DFT results

TiZr₆HfN₈ (P2/m, #10), uniaxially strained by +1.5% along [010]
functional: r2SCAN meta-GGA
volume per atom: 12 Å3/atom

Mn3Se2 (P4mm)
functional: PET-OMat-S (machine-learned potential)
volume per atom: 17 Å3/atom

4H-SiC, +4.5% equibiaxial strain in (0001)
functional: r2SCAN meta-GGA
volume per atom: 11 Å3/atom
experiment: unstrained SiC (R3m): volume 10.34 Å³/atom (diffraction)

In₈P₃As₅ (Pm, #6)
functional: PBEsol+D3
remark: doubtful: it includes the strain energy of another functional's geometry
enthalpy of formation: -0.2 eV atom⁻¹